DFT results

We ran SevenNet-l3i5 (machine-learned potential) on RuS2 (space group Pa-3) (on the lattice of RuSe2) and found that its lowest q = 0 optical phonon frequency ν_opt (minus sign if imaginary) is -46.83 cm^-1.
When Ga4Al2P5Sb (space group Cm) (-1.6% biaxial strain in the (010) plane) is calculated with DFT (PBEsol), the longest center-to-vertex distance in the P coordination polyhedron is 2.395 Å and the strain perpendicular to the (010) plane is 1.006 %.
We ran r2SCAN meta-GGA on In5PAs4 (space group Cm) (remark: doubtful: the gap is so narrow that the bands may be inverted) and found that its CBM effective mass is 0.02 mₑ.
We ran PET-OMat-S+D3(BJ) (machine-learned potential) on WMo3S8 (space group Pmm2) (+2.4% biaxial strain in the (001) plane) and found that its strain energy is 8.015 meV atom⁻¹ and its mean in-plane stress (negative in compression) is 2.846 GPa.
We ran WC on wurtzite ZnS (space group P63mc) and found that its calculated bandgap energy is 2.1 eV. As measured, it has a band gap of 3.91 eV (2H, 2 K, gap at Gamma).
When W3Mo (space group P2/m) (-2.4% biaxial strain in the (100) plane) is calculated with DFT (PBE), the calculated bandgap energy is 0.0 eV.
We ran DFT-LDA on Mo2S3Se (space group P2_1/m) (+1% uniaxial strain along [010]) and found that its calculated minimum direct energy gap is 1.281 eV.
When rock-salt NaBr (space group Fm-3m) (-1.2% biaxial strain in the (001) plane) is calculated with DFT (PBE) (remark: without LO-TO splitting), the maximum zone-center phonon frequency (no LO-TO splitting) is 138 cm^-1. Experimentally, NaBr (Fm-3m) has a highest zone-centre phonon of 135 cm⁻¹ (film, far-infrared transmission).
When Hf2ZrTiO8 (space group P-42m) (-0.5% biaxial strain in the (001) plane) is calculated with DFT-LDA, the V/N is 10 A^3/atom.
We ran DFT (PBEsol) on H2InFeSe4 (space group Pm) and found that its enthalpy of formation is -0.1 eV/atom.
We ran DFT (PBE) on InGa2AlSe6 (space group Cm) and found that its V/N is 26 A^3/atom.
We ran r2SCAN+D3(BJ) on 1T-TiTe2 (space group P-3m1) (-1.6% biaxial strain in the (0001) plane) and found that its lattice parameter along the a axis is 3.718 Å, its c is 6.636 Å, its density is 6.333 g/cm3, its average nearest-neighbor distance ⟨dNN⟩ is 2.752 Å, its smallest first-neighbour distance of titanium is 2.752 Å and its longest center-to-vertex distance in the Ti coordination polyhedron is 2.752 Å. In experiments on unstrained TiTe2 (CdI2 type, P-3m1), a = 3.757 Å and the density is 6.26 g/cm³ (X-ray diffraction).
When NbC2 (space group P6/mmm) (on the lattice of NbB2) is calculated with DFT (PBE), the density of electronic states g(E) within roughly 0.2 eV on either side of the Fermi level is 0.521 states/eV per atom and the average electron speed at the Fermi level is 7.519 10⁵ m/s.
We ran SevenNet-0 (machine-learned potential) on Li2CuO2 (space group C2/c) (-1.5% uniaxial strain along [100], other dimensions held) and found that its strain energy is 0.815 meV atom⁻¹ and its uniaxial stress (tension positive) is -1.657 GPa.
When Ge3Hf3N8 (space group R3) is calculated with vdW-DF2 (remark: doubtful: it includes the strain energy of another functional's geometry), the enthalpy of formation is -0.8 eV/atom.
When CdAg (space group Pm-3m) is calculated with r2SCAN meta-GGA, the density of electronic states g(E) within roughly 0.2 eV on either side of the Fermi level is 0.244 states/eV per atom.